First-principles data

r²SCAN run on trigonal BaSi₂ finished: mean atomic volume = 25.5 Å^3/atom [experimental value: volume = 25.20 Å³/atom (diffraction)]
r2SCAN+rVV10 run on BaHg₂O₂ (C2/m) finished: mean atomic volume = 21.9 Å^3/atom
r²SCAN run on LaBeB (P-6m2) finished: mean atomic volume = 16.5 Å^3/atom
r²SCAN run on CsLu2F7 (Cmmm) finished: mean atomic volume = 16.9 Å^3/atom
GGA-PBEsol run on B2 RuAl finished: mean atomic volume = 13.2 Å^3/atom [experimental value: volume = 13.39 Å³/atom (diffraction)]
r2SCAN+rVV10 run on LuS₃ (Cmcm) finished: mean atomic volume = 18.7 Å^3/atom
GGA-PBEsol run on Nb₁₂AlGe₂Sb (Fm-3) finished: mean atomic volume = 17.1 Å^3/atom
r²SCAN run on NbOCl₃·H₂O (P1) finished: mean atomic volume = 19.8 Å^3/atom
r²SCAN run on Cd5(BO3)3Cl (Cm) finished: mean atomic volume = 12.6 Å^3/atom [experimental value: volume = 12.50 Å³/atom (296 K, diffraction)]
r2SCAN+D3 run on BiSI (C2/m) finished: mean atomic volume = 31.6 Å^3/atom [experimental value: BiSI (Pnma): volume = 29.62 Å³/atom (diffraction)]
r2SCAN+rVV10 run on PbI₂ (C2/m) finished: mean atomic volume = 40.4 Å^3/atom [experimental value: PbI2 (R-3m): volume = 41.84 Å³/atom (diffraction)]
vdW-DF3-opt2 run on Pb₃TeI₃Cl (P-3m1) finished: mean atomic volume = 37.8 Å^3/atom
r2SCAN+rVV10 run on Tl₄(HAsO₄)₂·H₂O (C2) finished: mean atomic volume = 15.2 Å^3/atom
r²SCAN run on HfZr₂N₃ (R-3m) finished: mean atomic volume = 11.9 Å^3/atom
HSE run on olivine-type Mg₂SnSe₄ finished: mean atomic volume = 25.3 Å^3/atom
r²SCAN run on LiCa₃Ag₂P₃ (Amm2) finished: mean atomic volume = 19.6 Å^3/atom